Simulation summary

[HSE] 1T-SnSSe, under biaxial strain of +0.5% in the (0001) plane: theoretical bandgap energy = 1.33 eV; vs experiment: SnSSe (alloy, P-3m1): band gap = 1.59 eV (nanostructure, diffuse reflectance)
[GGA-PBE] trigonal Ga2AlN2As (space group P3m1), +1.2% [11-20] uniaxial strain: near-Fermi-level density of states (DOS, window half-width ≈ 0.2 eV) = 0.144 states/eV per atom, energy difference ΔE with respect to the unstrained lattice = 0.574 meV per atom, uniaxial stress (+ tensile, − compressive) = 1.391 GPa
[GGA-PBEsol] Cu2HfVO4 (space group P4/mmm), on the lattice of Li2HfVO4: ⟨dNN⟩ = 2.031 Å, mean Cu-site bond distance (CN = 6) = 2.091 Å
[PET-MAD-S 1.6 (machine-learned potential)] B1 barium sulphide, -1% [001] uniaxial strain: V/N = 32.8 Å^3/atom; vs experiment: unstrained BaS (Fm-3m): volume = 32.58 Å³/atom (diffraction)
[r²SCAN] monoclinic Mg3NiCr8O16 (space group Cm): largest atomic spin magnetic moment = 2.860 Bohr magnetons
[PBEsol+D3(BJ)] β-trilithium phosphate: mean clamped-ion dielectric constant = 2.572, n_avg (long-wavelength limit, mean over directions) = 1.604; vs experiment: refractive index = 1.557 (at 589 nm, middle principal value, optical mineralogy)
[PET-OMAD-S (machine-learned potential)] orthorhombic potassium trisulfide (space group Cmc21), under biaxial strain of -1.5% in the (001) plane: V/N = 25.6 Å^3/atom; vs experiment: unstrained K2S3 (Cmc21): volume = 27.08 Å³/atom (diffraction)
[GGA-PBEsol] CuGaC2O6 (space group R-3) (remark: doubtful): direction-averaged hole mass mh (harmonic mean) = 4.654 m₀
[rev-vdW-DF2] monoclinic HfPtS4 (space group P2/m), under biaxial strain of +1.2% in the (100) plane: energy difference ΔE with respect to the unstrained lattice = 2.400 meV per atom, average in-plane stress (σxx + σyy)/2 (tensile > 0) = 1.669 GPa
[GGA-PBEsol] tetragonal RbFe2Bi2 (space group I4/mmm), opposite spins on successive (001) layers: V/N = 24.4 Å^3/atom
[PET-OMAD-S+D3(BJ) (machine-learned potential)] BaCa2F6 (space group P-3m1), +0.8% biaxial strain in the (0001) plane: V/N = 15.1 Å^3/atom
[HSE] ZnPb2O3, sheet: E_vac − E_CBM = 1.75 eV